{"compound": "hcp Cd", "space_group": "P63/mmc", "system": "+0.8% uniaxial strain along [0001]", "method": "PBEsol", "calculated electronic band gap [eV]": 0.0, "observed": "unstrained Cd (P63/mmc): band gap = 0 eV (a metal, no gap)"}
{"compound": "GaBPSb", "space_group": "P3m1", "system": "+1% biaxial strain in the (0001) plane", "method": "B3PW91", "calculated electronic band gap [eV]": 1.8}
{"compound": "ceria (CeO2)", "system": "(001) in-plane biaxial strain of +2%", "method": "PBEsol", "calculated electronic band gap [eV]": 1.8, "observed": "unstrained CeO2 (cubic, Fm-3m): band gap = 3.2 eV"}
{"compound": "fluorite calcium fluoride", "system": "at a pressure of 4 GPa", "method": "HSE06", "calculated electronic band gap [eV]": 9.8, "observed": "CaF2 (fluorite, Fm-3m) at ambient pressure: band gap = 12.11 eV (298 K)"}
{"compound": "InP (indium phosphide)", "system": "(001) in-plane biaxial strain of -1.5%", "method": "HSE06@PBE", "calculated electronic band gap [eV]": 1.4, "observed": "unstrained InP (F-43m): band gap = 1.34 eV (298 K)"}
{"compound": "BaCu2Se2", "space_group": "I4/mmm", "method": "PBE0", "calculated electronic band gap [eV]": 1.9, "observed": "BaCu2Se2 (Pnma): optical gap = 1.8 eV (roughly, at room temperature, by optical transmission and diffuse reflectance, on a polycrystal)"}
{"compound": "lonsdaleite silicon", "system": "+1.6% axial strain in the [11-20] direction", "method": "PBE", "calculated electronic band gap [eV]": 0.2, "observed": "unstrained Si (4-layer polytype, P63/mmc): band gap = 1.2 eV (optical transmission)"}
{"compound": "rhombohedral Mg2Ni3P", "space_group": "R-3m", "method": "PBEsol", "calculated electronic band gap [eV]": 0.0}
{"compound": "tetragonal AlAs2B", "space_group": "P-4m2", "system": "(001) in-plane biaxial strain of -1%", "method": "HSE06@PBE", "calculated electronic band gap [eV]": 1.2}
{"compound": "half-Heusler NiSbY", "method": "WC", "calculated electronic band gap [eV]": 0.3}
{"compound": "chalcopyrite lithium gallium telluride", "system": "at a pressure of 2 GPa", "method": "PBEsol", "calculated electronic band gap [eV]": 1.6, "observed": "LiGaTe2 (chalcopyrite, I-42d) at ambient pressure: band gap = 2.31 eV"}
{"compound": "trigonal Bi2Mg2Sr", "space_group": "P-3m1", "system": "constrained to the CaMg2Bi2 lattice", "method": "r²SCAN", "calculated electronic band gap [eV]": 0.9}
{"compound": "antifluorite lithium telluride", "method": "GW (G₀W₀@PBE)", "calculated electronic band gap [eV]": 3.6}
{"compound": "cubic potassium antimonide", "method": "HSE06@PBE", "calculated electronic band gap [eV]": 1.4, "observed": "band gap = 1.4 eV (cubic, p-type)"}
{"compound": "rhombohedral ordered Mg0.5Zn0.5Se", "space_group": "R-3m", "system": "-3.6% axial strain along [0001] at fixed cross-section", "method": "HSE06@PBE", "calculated electronic band gap [eV]": 1.1}
{"compound": "perovskite potassium zinc fluoride", "space_group": "Pm-3m", "system": "at a pressure of 12 GPa", "method": "GW (G₀W₀@LDA)", "calculated electronic band gap [eV]": 8.2}
{"compound": "rhombohedral AsB2Sb", "space_group": "R3m", "system": "-1.5% axial strain in the [0001] direction", "method": "PBE0@PBE", "calculated electronic band gap [eV]": 1.9}
{"compound": "RbKH2", "space_group": "P4/mmm", "method": "PBEsol", "calculated electronic band gap [eV]": 2.6}
{"compound": "hexagonal AuSbSr", "space_group": "P6_3/mmc", "system": "constrained to the BaAuSb lattice", "method": "LDA (VWN)", "calculated electronic band gap [eV]": 0.0}
{"compound": "trigonal Al2InN3", "space_group": "P-3m1", "method": "GW (G₀W₀@PBE)", "calculated electronic band gap [eV]": 3.6}
{"compound": "antifluorite lithium oxide", "system": "(001) in-plane biaxial strain of -1%", "method": "LDA", "calculated electronic band gap [eV]": 4.9, "observed": "unstrained Li2O (Fm-3m): band gap = 8.0 eV (single crystal)"}
{"compound": "trigonal CdHgTe3Zn", "space_group": "P3m1", "method": "MS2", "calculated electronic band gap [eV]": 0.4}
{"compound": "cubic AsLiMg", "space_group": "F-43m", "system": "at a pressure of 20 GPa", "method": "MS2", "calculated electronic band gap [eV]": 1.4}
{"compound": "hexagonal C2VZr", "space_group": "P-6m2", "system": "constrained to the VTaC2 lattice", "method": "r²SCAN", "calculated electronic band gap [eV]": 0.0}
{"compound": "hexagonal close-packed lutetium", "system": "(0001) in-plane biaxial strain of +3%", "method": "r²SCAN", "calculated electronic band gap [eV]": 0.0, "observed": "unstrained Lu (P63/mmc): band gap = 0 eV (a metal, no gap)"}
{"compound": "HfSiC2", "space_group": "R3m", "system": "-2.4% biaxial strain in the (0001) plane", "method": "PBE", "calculated electronic band gap [eV]": 1.2}
{"compound": "rock-salt lithium chloride", "method": "LDA", "calculated electronic band gap [eV]": 6.2, "observed": "band gap = 9.4 eV (NaCl structure)"}
{"compound": "rock-salt barium sulfide", "method": "GW (G₀W₀@PBE)", "calculated electronic band gap [eV]": 3.4, "observed": "band gap = 3.78 eV"}
{"compound": "CuAu-ordered GaInSb2", "space_group": "P-4m2", "method": "PBEsol", "calculated electronic band gap [eV]": 0.0, "observed": "Ga0.5In0.5Sb (alloy, F-43m): band gap = 0.34 eV"}
{"compound": "AlSb", "space_group": "F-43m", "system": "at 2 GPa", "method": "LDA", "calculated electronic band gap [eV]": 1.1, "observed": "AlSb (sphalerite, F-43m) at ambient pressure: band gap = 1.58 eV (300 K, indirect)"}
{"compound": "hexagonal LaAlO3 (lanthanum aluminate)", "space_group": "P-6m2", "method": "HSEsol", "calculated electronic band gap [eV]": 3.0, "observed": "LaAlO3 (phase not stated): band gap = 5.8 eV"}
{"compound": "tetragonal BeSSe4", "space_group": "I-4", "method": "PBE", "calculated electronic band gap [eV]": 0.0}